DFT results

| formula | symmetry | system | lab value | theory | remark | result |
|---|---|---|---|---|---|---|
| Co4Fe3Ga | No. 229 | - | - | r2SCAN, from the Fermi surface | - | mean plasma frequency 5.20 eV |
| AgPt3(0001) surface | No. 166 | - | - | RPA, on RPBE's structures | - | CO adsorption energy (RPA) -1.23 eV |
| yttrium hypocarbide electride | No. 166 | - | volume 22.71 Å³/atom (diffraction) | r2SCAN+D4 | - | mean atomic volume 23.0 Å3/atom |
| ZnSnP2 (zinc tin diphosphide) | No. 112 | neutral zinc monovacancy (V_Zn), in the zinc-rich limit | - | r2SCAN | - | defect formation energy 3.31 eV |
| NiO6SnTe | No. 163 | - | - | HSE06 (on a learned potential's structures, which DFT didn't relax again where its forces were small, with any size correction from that potential's own relaxations, and in HSE06's lattice) | here with no correction for the supercell's size | HSE06-calculated migration energy E_m of Cu_i along the easiest route 0.53 eV |
| Co4Sb2Si | No. 194 | - | - | r2SCAN | - | maximum local magnetic moment 1.53 μ_B; spontaneous magnetization 0.00 T; magnitude of the spin polarisation of the Fermi-level density of states 0.00 %; FM stabilisation energy against the most favourable competing order -15 meV per magnetic atom |
| Co4Hf3Sb3 | No. 156 | - | - | r2SCAN | - | ΔE_f -0.47 eV/atom |
| AlCl8In7S16Zn8 | No. 3 | lithium on the zinc site (Li_Zn) | - | the study of a defect in DD-RSH-CAM (on r2SCAN's structures) | - | acceptor charge transition level (CTL) of the defect above E_V in DD-RSH-CAM 0.90 eV; min(E_T − E_V, E_C − E_T) for the deepest defect level in DD-RSH-CAM 0.90 eV |
| CN4Ta5(10-13) surface | No. 187 | - | - | r2SCAN | - | surface formation energy 3.03 J/m^2 |
| CsMgCl3 (caesium magnesium chloride) | No. 194 | - | band gap 8.5 eV | HSE06 | - | calculated lowest direct bandgap 6.83 eV; calculated SOC-corrected band gap 6.83 eV |
| AlFe3Sb3Ti3 | No. 44 | - | - | r2SCAN | - | net spin moment 0.00 μB per atom |
| hexagonal tungsten silicide(0001) surface | - | - | - | RPBE | on (0001), nearest to Si and W | dissociative adsorption barrier of gas-phase N2 (RPBE) 0.79 eV |
| CoNiSi2 | P21 | - | - | r2SCAN | - | mean atomic volume 10.8 Å3/atom |
| Ac2NPo | P4/nmm | - | - | r2SCAN | - | calculated band gap E_g 0.00 eV |
| Cd3Te4Zn | No. 215 | - | - | HSE06 | - | calculated band gap E_g 1.71 eV |
| F6TiTl2 | No. 166 | - | - | r2SCAN | - | mean atomic volume 17.0 Å3/atom |
| Ni3Y | No. 115 | - | - | r2SCAN | - | ΔE_f -0.28 eV/atom |
| C8W2Y4Zr5 | No. 12 | - | - | r2SCAN | - | bulk modulus 150 GPa |
| SnTe3Th | No. 62 | interstitial hydrogen atom (H_i) | - | the study of a defect (r2SCAN+rVV10, against HSE06's band edges) | - | defect formation energy for a midgap Fermi level, minimized over the allowed atomic chemical potentials 1.05 eV |
| Er2ScNi2 | R-3 | - | - | r2SCAN | - | mean atomic volume 20.2 Å3/atom |
| HfRh(111) surface | No. 63 | - | - | r2SCAN | - | work function Φ 4.18 eV |
| K3W2Si2N8 | P-4 | - | - | r2SCAN | the magnetic order is undecided | maximum local magnetic moment 0.12 μ_B; spontaneous magnetization 0.04 T; magnitude of the spin polarisation of the Fermi-level density of states 71 %; FM stabilisation energy against the most favourable competing order 2 meV per magnetic atom |
| Tb2MoSi2 | C2/m | - | - | r2SCAN | - | bulk modulus 103 GPa |
| O8Tl3W2 | No. 166 | - | - | r2SCAN | - | mean atomic volume 17.6 Å3/atom |